crystal, space group, observed, theory, theoretical band gap [eV]
KBiZn4O7, P63mc, -, DFT-HSE06, 1.52
CuMg14ZnO16, Pmmm, -, r2SCAN+U, 1.47
PdTeO4, P2_1/c, -, DFT-r2SCAN, 0.27
lead(II) selenate (PbSeO4), I4_1/a, "PbSeO4 (P21/c): band gap 4.3 eV (powder, diffuse reflectance)", DFT-HSE06, 4.46
K3AgMg2F9, C2/m, -, DFT-HSE06, 2.56
Sr2Sn2Bi, P4/mbm, -, DFT-HSE06, 0.00
Zn2Pt2O7, Fd-3m, -, DFT-r2SCAN, 0.00
Ag2CuPdCl6, P1, -, DFT-HSE06, 1.82